Simulation summary

| compound | symmetry | system | experiment | theory | remark | result |
|---|---|---|---|---|---|---|
| GaInSc2Se6 | R3 | (0001) biaxial strain, ε = -2% | - | DFT-PBE | doubtful: the gap is so narrow that the bands may be inverted | mean electron mass 0.48 electron masses |
| Pd2FeMn | P4/mmm | at the lattice parameters of MnFeNi2 | - | DFT-PBEsol | - | density of states within about 0.2 eV of the Fermi level 1.079 states/eV per atom; mean Fermi velocity 3.145 10⁵ m/s; spin polarisation near the Fermi level 36.52 %; largest spin moment on one atom 2.328 μB |
| MgCdPI | P3m1 | - | - | DFT (LDA) | - | lowest optical phonon at the zone centre (negative if imaginary) 30.49 cm⁻¹ |
| MoK3F6 | Fm-3m | under 15 GPa pressure | - | rSCAN | - | largest spin moment on one atom 2.577 μB |
| ordered Cd0.2Zn0.8Te | I-4m2 | under 6 GPa pressure | - | DFT-PBEsol | - | volume 26 Å³ per atom |
| SnZnCdO4 | Pmc21 | under 16 GPa pressure | - | PW91 | doubtful | hole mass (harmonic mean over directions) 2.071 m_e |
| ordered Ga0.5Al1.5O3 | R-3 | (0001) biaxial strain, ε = +2% | - | DFT-PBEsol | - | volume 10 Å³ per atom |
| InPS4 | I-4 | - | volume 23.87 Å³/atom (diffraction) | DFT-PBEsol | - | volume 24 Å³ per atom |
| Sn3Si7 | I-4m2 | -1.5% uniaxial strain along [001] | - | PET-OMAD-S (machine-learned potential) | - | volume 24 Å³ per atom |
| ZrSSe | P3m1 | - | - | rVV10 | - | volume 25 Å³ per atom |
| double perovskite ScNaCs2Cl6 | Fm-3m | - | - | optB88-vdW | doubtful | mean electron mass 3.86 electron masses |
| AlIn2As3 | P-3m1 | - | - | vdW-DF-cx | - | density of states within about 0.2 eV of the Fermi level 0.537 states/eV per atom |
| B1 CrN | - | - | - | DFT-r2SCAN | not the ground state | net moment 1.5 μB per atom |
| Cu3Al3N2F6 | P-4m2 | at 8 GPa | - | PET-OMAD-S (machine-learned potential) | - | volume 10 Å³ per atom |
| ordered Ga0.5Al0.5N | P3m1 | [0001] axis strained by +2%, remaining dimensions unchanged | - | GW (G₀W₀@PBE) | - | computed band gap 3.9 eV |
| Sc2Ca2CAs2 | P-6m2 | [0001] axis strained by +3.6%, remaining dimensions unchanged | - | DFT-PBEsol | - | mean distance to the nearest neighbour 2.608 Å; shortest distance from C to its first shell of neighbours 2.288 Å; longest distance from C to its first shell of neighbours 2.631 Å |